DFT results

* MgTl2SiSe4 [I-42m], on the lattice of MgTl2SiTe4: hybrid DFT (HSE06) theoretical VBM–CBM gap 1.5 eV
* Ru2CdAl3 [Cmmm]: DFT-PBEsol near-Fermi-level density of states (DOS, window half-width ≈ 0.2 eV) 0.342 states/eV per atom, direction-averaged Drude plasma frequency 4.456 eV, directionally averaged resistivity–mean free path product 14.73 10⁻¹⁶ Ω m²
* BaPtO3 [Cmcm], on the lattice of SrPtO3: B3LYP theoretical smallest valence-to-conduction band gap at the same k-point 2.753 eV
* SiTeS [I212121]: PET-MAD-S 1.6 (machine-learned potential) shear sound speed (polycrystalline) 2.112 km/s, θD^el 228.4 K
* Mg2GeSe4 [I-42m]: MS-PBEl CBM effective mass 0.81 mₑ
* Hg3SeTe2 [P63mc]: SOGGA E_f -0.1 eV per atom
* LuCuGe [P6_3mc]: DFT (r2SCAN) (remark: doubtful) phonon-induced electrical resistivity parallel to the basal plane at 300 K 19.80 μΩ-cm, e-ph resistivity at 300 K (I ∥ c) 63.62 μΩ-cm, electron-phonon coupling strength λ 0.095, electronic mean free path at T = 300 K 25.74 nm
* CdI2-type SiS2, +1% uniaxial strain along [11-20]: optB88-vdW (remark: without LO-TO splitting) highest Γ-point phonon frequency 546 cm^-1 [measured: unstrained SiS2 (bulk chain structure of edge-sharing tetrahedra, Ibam): highest zone-centre phonon 630 cm⁻¹ (Raman)]
* Sr2MgSb2 [Cmc2_1], -2.4% uniaxial strain along [001]: PET-MAD-S 1.6 (machine-learned potential) (remark: without LO-TO splitting) highest Γ-point phonon frequency 253 cm^-1
* In4As3Bi [P-43m]: MACE-MPA-0 (machine-learned potential) (remark: without LO-TO splitting) highest Γ-point phonon frequency 192 cm^-1
* Gd3ZrO [P-4m2]: hybrid DFT (HSE06) theoretical VBM–CBM gap 0.0 eV
* Mg2Ge2P3N [C2]: DFT (r2SCAN) average distance between P and its 4 nearest neighbours 2.431 Å, average distance between N and its 4 nearest neighbours 2.017 Å